DFT results

formula; space group; system; method; mean atomic volume [Å³/atom]; experiment
RhAgNiAl5; P3m1; at 2 GPa; PET-OMat-S (machine-learned potential); 15.2; -
rhombohedral In4AlAsSb4; R3m, rhombohedral; ε_biax = -0.5% in the (0001) plane; PET-OMat-S (machine-learned potential); 33.5; -
Kr; P63/mmc; -; HSE06+D3; 55.3; -
trigonal Sn6GeSi5; P3m1, trigonal; ε_biax = -0.75% in the (11-20) plane; PET-MAD-S 1.6+D3(BJ) (machine-learned potential); 27.1; -
Nb4GaC2; R-3m; -; DFT-r2SCAN; 14.4; -
monoclinic TaPtS2Te2; P2/m, monoclinic; -; r2SCAN+D3(BJ); 24.1; -
tetragonal SnPb4S2Te3; I4mm, tetragonal; -; DFT-PBEsol; 30.0; -
Pt2CuAl4; I4/mmm; -; EAM (force field); 14.9; -
tetragonal Pt4Pd5; I4/mmm, tetragonal; under 6 GPa pressure; PET-MAD-S 1.6 (machine-learned potential); 14.9; -
triclinic SrCaGe4O10; P1, triclinic; -; MACE-MPA-0 (machine-learned potential); 12.2; -
monoclinic ZrTa2WC4; C2/m, monoclinic; -; HISS; 11.1; -
trigonal PbMg2Cl6; P-31m, trigonal; -; DFT (LDA); 23.6; -
tetragonal Ba3In2O6; I4/mmm, tetragonal; -; PET-OMat-S (machine-learned potential); 18.1; volume = 17.29 Å³/atom (diffraction)
rhombohedral In2Ga3As3Sb2; R3m, rhombohedral; uniaxially strained by -0.75% along [0001]; DFT-r2SCAN; 27.4; -
rhombohedral AsP3; R3m, rhombohedral; ε_biax = -0.75% in the (0001) plane; r2SCAN+D3(BJ); 21.3; -
trigonal MgZn2SeTe2; P3m1, trigonal; -; TPSSh; 28.1; -